First-principles data

At the DFT-r2SCAN level, h-BN-like Al₀.₇₅Sc₀.₂₅N with 8.33% B substitution on the cation sublattice, layers constrained to be planar (in-plane lattice fixed to that of wurtzite (0001) at +3% biaxial strain, one Al₃₂Sc₁₂B₄N₄₈ special quasirandom structure) (remark: not checked against measurements) shows a cell length a of 3.306 Å and a unit-cell parameter c of 4.417 Å.
According to DFT (LDA), wurtzite GaN doped with Sc (25% of all cation sites), with the dopants restricted to alternating c-planes (no external stress, supercell composition Ga₃₆Sc₁₂N₄₈) has a cell length a of 3.234 Å and a unit-cell parameter c of 5.176 Å.
According to DFT (LDA), wz-GaN:Zn,Ti with 8.33% Zn and 8.33% Ti as percentages of all cation sites ((0001) thin film under -2% biaxial strain, one quasirandom Ga₄₀Zn₄Ti₄N₄₈ supercell) (remark: not checked against measurements) has a cell length a of 3.106 Å and a unit-cell parameter c of 5.199 Å.
According to DFT (LDA), the polar Pca2₁ phase of ZrO₂ with 6.25 cat.% Er and compensating vacancies on 1.56% of O sites ((001) thin film under 0% biaxial strain, one quasirandom Zr₃₀Er₂O₆₃ supercell) (remark: not checked against measurements) has a cell length a of 5.219 Å, a lattice parameter b of 5.030 Å and a unit-cell parameter c of 5.058 Å.
According to DFT-r2SCAN, layered hexagonal (held flat) AlN with O on 12.5% of the anion sites and compensating vacancies on 4.17% of the cation sites (stress-free, Al46N42O6 cell) (remark: not checked against measurements) has a cell length a of 3.293 Å and a unit-cell parameter c of 4.118 Å.
According to DFT-PBEsol, rutile-phase TiO₂ ((111) film strained 25% of the way to the lattice of RhO2, space group Imma, the ideal rutile cell's axes a ≤ b) (remark: not checked against measurements; its symmetry isn't settled) has an a-axis length of 4.579 Å, a b of 4.579 Å, a c-axis length of 2.946 Å, a unit-cell volume per formula unit (V/Z) of 30.88 Å3 and a greatest deviation of any interaxial angle from 90° of 0.4 deg.
At the DFT-r2SCAN level, polar o-HfO₂ with 6.25% of the cations replaced by Ce ((111) thin film under +3% biaxial strain, one quasirandom Hf₃₀Ce₂O₆₄ supercell) (remark: not checked against measurements) shows a cell length a of 5.345 Å, a lattice parameter b of 5.130 Å and a unit-cell parameter c of 5.136 Å.
At the DFT-PBEsol level, L21 Cu₂ScAl shows a cell length a of 6.127 Å. In experiments on it, a = 6.199 Å.
According to r2SCAN+rVV10, the Sr₂TiO₄ member of the Ruddlesden-Popper homologous series (epitaxial (001) film at +1% misfit strain, I4/mmm symmetry, axes referred to the undistorted Ruddlesden-Popper cell, a ≤ b) (remark: not checked against measurements) has an a-axis length of 3.915 Å, a b of 3.915 Å, a c-axis length of 12.474 Å, a unit-cell volume per formula unit (V/Z) of 95.58 Å3 and an average cation–anion–cation bond angle between linked octahedra of 180.0 deg.
According to DFT-r2SCAN, the polar Pca2₁ phase of ZrO₂ with 6.25 cat.% Ca and compensating vacancies on 3.12% of O sites (fully relaxed, single Zr₃₀Ca₂O₆₂ SQS) (remark: not checked against measurements; the polar phase is strongly distorted) has a cell length a of 5.239 Å, a lattice parameter b of 5.101 Å and a unit-cell parameter c of 5.146 Å.
At the DFT (LDA) level, Ruddlesden-Popper Sr₄Ti₃O₁₀ with 1 Ti replaced by Sn per 2 formula units (fully relaxed, space group C2/m, axes of the ideal Ruddlesden-Popper cell with a ≤ b) (remark: not checked against measurements) shows an a-axis length of 3.863 Å, a b of 3.863 Å, a c-axis length of 28.018 Å, a unit-cell volume per formula unit (V/Z) of 209.09 Å3 and an average cation–anion–cation bond angle between linked octahedra of 172.9 deg.
At the r2SCAN+rVV10 level, wz-Al₀.₇₅Sc₀.₂₅N:Zn,Zr with 2.08% Zn and 2.08% Zr as percentages of all cation sites (fully relaxed, single Al₃₄Sc₁₂ZrZnN₄₈ SQS) (remark: not checked against measurements) shows a cell length a of 3.232 Å and a unit-cell parameter c of 5.016 Å.
According to DFT-r2SCAN, Hf₅Rh₂In₄ [Pbam, orthorhombic] (axis convention c < a < b) has a cell length a of 7.567 Å, a b of 17.393 Å and a c-axis length of 3.354 Å. Measurements on it find a = 7.575, b = 17.321, c = 3.334 Å (diffraction, on the paper's own axes).
At the r2SCAN+rVV10 level, wurtzite GaN with Zn on 12.5% of the cation sites and Ti on 12.5% of the cation sites (stress-free, one quasi-random Ga36Zn6Ti6N48 cell) (remark: not checked against measurements) shows a cell length a of 3.204 Å and a unit-cell parameter c of 5.175 Å.
At the r2SCAN+rVV10 level, anatase TiO2 with 1 Al for Ti and 1 V for Ti in 8 formula units (lowest arrangement found, stress-free, space group P2, the ideal anatase cell's axes a ≤ b) (remark: not checked against measurements) shows an a-axis length of 3.742 Å, a b of 3.742 Å, a c-axis length of 9.456 Å, a unit-cell volume per formula unit (V/Z) of 33.09 Å3 and a greatest deviation of any interaxial angle from 90° of 0.3 deg.
According to DFT (LDA), the polar Pca2₁ phase of HfO₂ with 3.12 cat.% Ba and compensating vacancies on 1.56% of O sites ((111) thin film under 0% biaxial strain, one quasirandom Hf₃₁BaO₆₃ supercell) (remark: not checked against measurements) has a cell length a of 5.202 Å, a lattice parameter b of 4.980 Å and a unit-cell parameter c of 5.019 Å.